DFT results

With HSE06, we obtain for Al$_7$GaN$_4$P$_4$ (space group Pm) (remark: doubtful: the step to a band edge, which was taken from another method's bands, may not hold here) a calculated minimum direct band gap of 0.429 eV.
With HSE06@PBE, we obtain for zinc blende magnesium sulfide a calculated minimum direct band gap of 4.460 eV.
With PBE+D3(BJ), we obtain for GaInSe$_2$ (space group R3m) (biaxially strained by +2% in the (0001) plane, cell otherwise fixed) (remark: doubtful: the gap is so narrow that the bands may be crossed or inverted) a calculated minimum direct band gap of 0.152 eV.
With HSE06, we obtain for Al2GaInS5O (space group P1, triclinic) (+3% equibiaxial strain in (001), other strain components zero) a calculated minimum direct band gap of 2.168 eV.
Calculations on hexagonal lanthanum chloride ((0001) biaxial strain, ε = -1.6%) with PBE yield a calculated minimum direct band gap of 4.055 eV. In experiments on unstrained LaCl3 (P63/m), the optical gap is 6.53 eV (10 K, luminescence excitation spectrum).
With HSE06@PBE, we obtain for GeO$_8$Si$_2$Sn (space group P3) a calculated minimum direct band gap of 4.875 eV.
With LDA, we obtain for As$_3$Ga$_5$InP$_3$ (space group Cm) ((001) biaxial strain, ε = -1.5%) a calculated minimum direct band gap of 0.597 eV.
Calculations on Mg2TiSiO6 (space group R3) (-2.4% uniaxial strain along [0001]) with PBEsol yield a calculated minimum direct band gap of 3.501 eV.
Calculations on C$_8$Si$_5$Zr$_3$ (space group P3m1) (+1% strain applied along the [0001] axis) with HSE06 yield a calculated minimum direct band gap of 1.512 eV.
Calculations on AlB3N4 (space group P-43m) (+4.5% uniaxial strain along [111]) with HSE06@PBE yield a calculated minimum direct band gap of 4.842 eV.
Calculations on AsCa$_2$Cd$_2$I$_2$Sb (space group Fmm2) (strained +3.6% in shear between [001] and [100]) with PW91 yield a calculated minimum direct band gap of 1.440 eV.
Calculations on thortveitite-type indium disilicate ((100) biaxial strain, ε = +2.25%) with HSE06@PBE yield a calculated minimum direct band gap of 4.168 eV.
With PBEsol, we obtain for CdO$_2$Zn (space group R3m) (strained +3.38% in shear between [11$\bar{2}$0] and [0001]) (remark: doubtful: the gap is so narrow that the bands may be crossed or inverted) a calculated minimum direct band gap of 0.029 eV.
Calculations on Ga$_3$NP$_2$ (space group Cmc2$_1$) (+2.4% strain applied along the [001] axis) with HSE06@PBE yield a calculated minimum direct band gap of 2.394 eV.
With GW (G₀W₀@PBEsol), we obtain for C$_4$GeSi$_3$ (space group P3m1) (biaxially strained by -1.5% in the (0001) plane, cell otherwise fixed) a calculated minimum direct band gap of 4.225 eV.
Calculations on CdTe (cadmium telluride) (biaxially strained by +1.5% in the (001) plane, cell otherwise fixed) with r2SCAN yield a calculated minimum direct band gap of 1.028 eV. Experimentally, unstrained CdTe (F-43m) has a band gap of 1.47 eV (direct).
Calculations on Na$_2$CO$_3$ (sodium carbonate) (space group C2/m) (biaxially strained by +3% in the (010) plane, cell otherwise fixed) with HSE06@PBE yield a calculated minimum direct band gap of 5.392 eV.
Calculations on a nanosheet of Ge$_2$S$_5$SbSc with r2SCAN yield a calculated minimum direct band gap of 0.959 eV.
Calculations on GeSi (space group Cm) with HSE06@PBE yield a calculated minimum direct band gap of 1.394 eV.
Calculations on LiNbO3 (space group P21/c) (-0.75% uniaxial strain along [100]) with HSE06 yield a calculated minimum direct band gap of 4.952 eV. When unstrained LiNbO3 (R3c) is measured, the smallest direct gap is 4.0 eV (single crystal, 298 K, direct transition).
With PBE, we obtain for AlAsGa$_2$Sb$_2$ (space group Imm2) (remark: doubtful: the gap is so narrow that the bands may be crossed or inverted) a calculated minimum direct band gap of 0.040 eV.
With PBE, we obtain for GeHfN$_4$Si (space group Pm) a calculated minimum direct band gap of 2.065 eV.
Calculations on a nanosheet of ZrS$_2$ (zirconium disulfide) (under an in-plane biaxial strain of -1.5%) with PBEsol yield a calculated minimum direct band gap of 1.158 eV.
With HSE06@PBE, we obtain for PbSSeZn (space group P3m1) a calculated minimum direct band gap of 1.821 eV.